Computed values

1. La2WS6 (R-3), at 1.5 GPa: PBE volume 21.8 Å3/atom
2. VWTaTiC2 (#6), +0.75% uniaxial strain along [100]: PBE volume 12.7 Å3/atom
3. TiCuN2 (#194): WC average DOS within approximately ±0.2 eV of the Fermi level 0.720 states/eV per atom
4. WMoS2Se2 (Pm), -1% biaxial strain in the (001) plane: PBE+D3(BJ) lattice constant a 5.504 angstrom, b lattice parameter 3.182 angstrom, lattice constant c 12.56 angstrom, density 7.574 g/cm³, mean nearest-neighbour (NN) spacing 2.438 angstrom, shortest Mo–X distance (X in the first shell) 2.395 angstrom
5. scheelite-type ZrGeO4: PBEsol lattice constant a 4.869 angstrom, lattice constant c 10.54 angstrom, density 6.061 g/cm³, mean nearest-neighbour (NN) spacing 1.840 angstrom, shortest O–X distance (X in the first shell) 1.780 angstrom, d_max from O to its first coordination shell 1.780 angstrom; vs measured: a = 4.87, c = 10.57 Å (scheelite type)
6. AlScP2 (#160): PET-OMat-S (machine-learned potential) ΔE_f -0.74 eV per atom
7. Mo2WNbS8 (#25), -3% uniaxial strain along [100]: GFN1-xTB (tight binding) volume 16.8 Å3/atom
8. ordered Sn0.5Ge0.5 (#119): r2SCAN volume 23.1 Å3/atom
9. SnMoSi (#153), -1% biaxial strain in the (0001) plane: MACE-MPA-0 (machine-learned potential) lowest zone-center optical phonon frequency (negative if imaginary) 75.64 1/cm
10. AlB2N3 (#186), +0.5% biaxial strain in the (0001) plane: LDA lattice constant a 2.738 angstrom, lattice constant c 13.53 angstrom, density 3.427 g/cm³, mean nearest-neighbour (NN) spacing 1.590 angstrom, shortest B–X distance (X in the first shell) 1.511 angstrom, d_max from B to its first coordination shell 1.668 angstrom
11. SrSi2 (#62): optB88-vdW (remark: doubtful: it includes the strain energy of another functional's geometry) ΔE_f -0.41 eV per atom; vs measured: SrSi2 (I41/amd): formation enthalpy -120.9 kJ/mol (298 K, Knudsen effusion mass spectrometry and weight loss)
12. MnTe (#194), at 4 GPa: LDA volume 16.6 Å3/atom; vs measured: MnTe (Fm-3m) at ambient pressure: volume 26.73 Å³/atom (diffraction)